First-principles data

GaAlN2O8 in C2, -1.6% biaxial strain in the (001) plane
functional: HSE06@PBE
calculated band gap: 6.28 eV

MgO4Zn3 in I-42m, +3% (100) biaxial strain, out-of-plane dimension fixed
functional: r²SCAN
calculated band gap: 1.66 eV
expt.: Mg0.25Zn0.75O (alloy, wurtzite, P63mc): band gap = 3.8 eV (film, 300 K, optical absorption)

RuSi2 in Fm-3m
functional: RPBE+SOC
calculated band gap: 0.00 eV

Bi4SeS5 in P21/m
functional: vdW-DF-cx
calculated band gap: 0.93 eV

WSeTe, sheet
functional: HSE06@PBE
calculated band gap: 1.81 eV

Ga2InP3 in Imm2, under 2 GPa pressure
functional: HSE06@PBE
calculated band gap: 2.13 eV

CN2NbTa2 in Pm, (100)-plane biaxial strain: -1.5%
functional: GGA-PBE
calculated band gap: 0.00 eV

Si2VMo2N5 in R3m
functional: HSE06
calculated band gap: 0.00 eV

tetragonal GeO2, -0.8% uniaxial deformation along [100]
functional: WC
calculated band gap: 0.93 eV
expt.: unstrained GeO2 (rutile, P42/mnm): band gap = 4.68 eV

Ge9Sn in R3m, -2.4% uniaxial deformation along [1-100]
functional: GFN1-xTB (tight binding)
calculated band gap: 0.00 eV
expt.: Ge0.9Sn0.1 (alloy, Fd-3m): smallest direct gap = 0.53 eV (film, 59 nm, 82 K, photovoltage spectroscopy)

CuBiTe2 in R-3m
functional: LDA
calculated band gap: 0.00 eV

B19 IrW in Pmma, [001], [010] shear strain component = +1.12%
functional: LDA (VWN)
calculated band gap: 0.00 eV

Ge3CO8 in C2, on the lattice of Si3CO8
functional: HSE03
calculated band gap: 5.14 eV

scheelite LaNbO4, (001)-plane biaxial strain: +3%
functional: rev-vdW-DF2
calculated band gap: 4.01 eV
expt.: unstrained LaNbO4 (monoclinic fergusonite, C2/c): band gap = 4.35 eV (powder, UV-vis diffuse reflectance)

BaSrTi2O6 in Pmm2, +0.8% uniaxial strain along [001]
functional: HSE06
calculated band gap: 3.49 eV
expt.: BaSrTi2O6 (alloy, Pm-3m): band gap = 3.46 eV (film, optical absorption edge)

beta-Li3O4P, (100)-plane biaxial strain: -0.75%
functional: HSE06@PBE
calculated band gap: 7.75 eV
expt.: unstrained Li3O4P (γ, Pnma): band gap = 8.0 eV (single crystal)

CoTi in Pm-3m, (001)-plane biaxial strain: +0.75%
functional: r²SCAN
calculated band gap: 0.00 eV
expt.: unstrained CoTi (Pm-3m): band gap = 0 eV (a metal, no gap)

GaLaO4Sr in I4mm, +2% strain along [110], no Poisson relaxation
functional: PBE0@PBE
calculated band gap: 6.03 eV

SiSn in P63mc
functional: HSE06@PBE
calculated band gap: 0.61 eV

AlO2Rb in Fd-3m, +3% (110) biaxial strain, out-of-plane dimension fixed
functional: HSE06@PBE
calculated band gap: 4.61 eV

Si2Sr in Pnma
functional: r²SCAN
calculated band gap: 0.66 eV
expt.: Si2Sr (P4132): band gap = 0.04 eV (infrared optical conductivity)

CoFe4Ni3 in P4mm, +2.4% (100) biaxial strain, out-of-plane dimension fixed
functional: GGA-PBEsol
calculated band gap: 0.00 eV

AgAuIn in F-43m
functional: r²SCAN
calculated band gap: 0.00 eV

RuY3 in Pnma, (001)-plane biaxial strain: -1%
functional: RPBE
calculated band gap: 0.00 eV